Simulation summary

MACE-MPA-0 (machine-learned potential) run on BaNi2As2 (I4/mmm), at 20 GPa finished: average volume per atom = 16.3 Å3/atom
PET-OMat-S (machine-learned potential) run on wurtzite magnesium oxide (P6_3mc), (11-20) plane strained biaxially by +3% finished: average volume per atom = 12.6 Å3/atom [observed: unstrained MgO (Fm-3m): volume = 9.35 Å³/atom (300 K, diffraction)]
SevenNet-l3i5 (machine-learned potential) run on Ge3Si3N8 (P-6), -2% biaxial strain in the (0001) plane finished: average volume per atom = 11.3 Å3/atom
GGA-PBE run on Fe3 Sn2 V3 (P-6m2) finished: average volume per atom = 14.7 Å3/atom